Simulation summary

According to vdW-DF2, Nb3Se5Cl7 in P21/m has a lattice parameter a of 7.987 Å, a cell parameter along the b axis of 13.104 Å, a lattice parameter c of 8.266 Å and an interaxial angle β of 106.31 °.

At the revPBE level, YAB (YAl3(BO3)4) in R32 shows a compression modulus of 176 GPa.

At the r2SCANh level, antifluorite Na2S in Fm-3m shows a lattice parameter a of 6.509 Å. Experiment gives Na2S (Fm-3m) a = 6.539 Å (antifluorite).

At the r2SCAN0 level, cuprostibite (Cu2Sb) shows a volume of 16.2 Å3/atom. Experimentally, Cu2Sb (P4/nmm) has a volume of 16.28 Å³/atom (diffraction).

At the revPBE+D3 level, ZrB12 in Fm-3m shows an effective isotropic shear modulus μ of 217 GPa, an effective isotropic Young modulus Y of 503 GPa, a Poisson's ratio of a randomly oriented polycrystal of 0.157, a C11 of 455 GPa, a C12 of 139 GPa and a C13 of 139 GPa. In experiments on it, the C11 is 443 GPa (low-temperature measurement) and the C12 is 129 GPa (low-temperature measurement).

According to PBE0, HgSO4 in Pmn21 has a calculated minimum direct band gap of 4.47 eV.

At the r2SCAN meta-GGA level, K3Ta2AsS11 in Cc shows a formation energy per atom of -0.98 eV per atom.

At the PBE0 level, claudetite I (As2O3) shows a lattice parameter a of 4.619 Å, a cell parameter along the b axis of 14.177 Å, a lattice parameter c of 6.999 Å and an interaxial angle β of 127.42 °. Experiment gives it a = 4.546, b = 13.001 Å (X-ray diffraction, on the paper's own axes).

According to DFT (PBE), zinc-blende BP in F-43m has a C33 of 339 GPa, a C44 of 184 GPa and a C66 of 184 GPa. When it is measured, the C44 is 160 GPa (293 K).

According to PBEsol, at 300 K with vibrations, on the crystal relaxed again in that, hexagonal HoMnO3 in P63cm has a volume of 12.1 Å3/atom. In experiments on HoMnO3 (P63cm), the volume is 12.43 Å³/atom (diffraction).

According to HSE06 hybrid DFT, RbBiGeS4 in P21/c has a calculated minimum direct band gap of 3.03 eV.

At the r2SCAN0 level, SrMg3SiN4 in I41/a shows a volume of 12.3 Å3/atom. Experiment gives it a volume of 12.40 Å³/atom (293 K, diffraction).

According to G₀W₀@HSE06, triclinic TlSbS2 (geometry optimized at the r²SCAN+rVV10 level) has a calculated VBM–CBM gap of 2.28 eV. Measurements on it find a band gap of 1.67 eV (direct).

At the HSE06 hybrid DFT level, TlTaS3 in Pnma shows a formation energy per atom of -0.88 eV per atom.

At the RPBE level, Lu5Ge3 in P63/mcm shows a lattice parameter a of 8.370 Å and a lattice parameter c of 6.294 Å. As measured, it has a = 8.24, c = 6.17 Å (hexagonal).

According to r2SCAN+D3, Reuss's bound, as under hydrostatic pressure, dolomite (CaMg(CO3)2) has a compression modulus of 97 GPa. In experiments on it, the bulk modulus is 94.1 GPa (dolomite, single crystal, high-pressure single-crystal X-ray diffraction).

At the HSEsol level, cubic BaF2 shows a νTO(Γ) of 186 1/cm. Measurements on it find a zone-centre TO phonon of 184 cm⁻¹ (fluorite, 298 K).

According to AM05, α-Sb5O7I (remark: it relaxed far from the starting structure) has a volume of 19.9 Å3/atom. Measurements on it find a volume of 19.20 Å³/atom (diffraction).

According to revPBE, CrS in C2/c has a volume of 15.9 Å3/atom. Experimentally, CrS (P63/mmc) has a volume of 14.81 Å³/atom (diffraction).

At the MS2 level, K4Nb2S11 in Pca21 shows a lattice parameter a of 13.335 Å, a cell parameter along the b axis of 7.489 Å and a lattice parameter c of 18.149 Å. Measurements on it find a = 13.107, b = 7.471, c = 17.966 Å (293 K, diffraction, on the paper's own axes).

According to r2SCAN0, erbium aluminum garnet (Er3Al5O12) has a volume of 10.4 Å3/atom. As measured, Er3Al5O12 (Ia-3d) has a volume of 10.75 Å³/atom (295 K, diffraction).

According to r2SCAN0, triclinic Ag2Mo2O7 has a volume of 13.3 Å3/atom. Measurements on it find a volume of 13.36 Å³/atom (diffraction).

According to HSE06, corrected for spin-orbit coupling, CoTa2O6 in P42/mnm has a calculated VBM–CBM gap of 3.95 eV. Measurements on it find an optical gap of 3.22 eV (taking the gap as direct, at an unstated temperature, by diffuse reflectance, on a powder).

At the revPBE+D3 level, SnF4 in I4/mmm shows a calculated minimum direct band gap of 3.50 eV.

According to HSEsol, rutile FeF2 has a spin moment at the Fe site of 3.43 μB. Measurements on FeF2 (P42/mnm) find an ordered moment of 4 μB (for Fe, 23 K).

At the r2SCAN+rVV10 level, TmFeO3 in Pnma (remark: in its own antiferromagnetic order; 4f moments left out) shows a net magnetic moment μ of 0.00 μB per atom.

At the revPBE level, β′-CuZn shows a volume of 13.4 Å3/atom. As measured, CuZn (Pm-3m) has a volume of 12.77 Å³/atom (diffraction).

At the PBE0 level, antifluorite Be2B shows a compression modulus of 152 GPa. As measured, it has a bulk modulus of 124 GPa (298 K, adiabatic).

At the r2SCAN0 level, RhSb3 in Im-3 shows a volume of 24.5 Å3/atom. When RhSb3 (Im-3) is measured, the volume is 24.59 Å³/atom (diffraction).

According to r2SCAN+D3, Cu3Mg(OH)6Cl2 in P-3m1 has a lattice parameter a of 6.198 Å and a lattice parameter c of 5.706 Å. As measured, it has a = 6.273, c = 5.747 Å (293 K, diffraction).

At the HSE06 hybrid DFT level, ottemannite Sn2S3 shows a formation energy per atom of -0.42 eV per atom. As measured, it has a formation enthalpy of -63 kcal/mol, or -0.546 eV/atom (298 K).

At the BEEF-vdW level, UN in Fm-3m shows a lattice parameter a of 4.908 Å. As measured, UN (Fm-3m) has a = 4.89 Å (rocksalt, 300 K).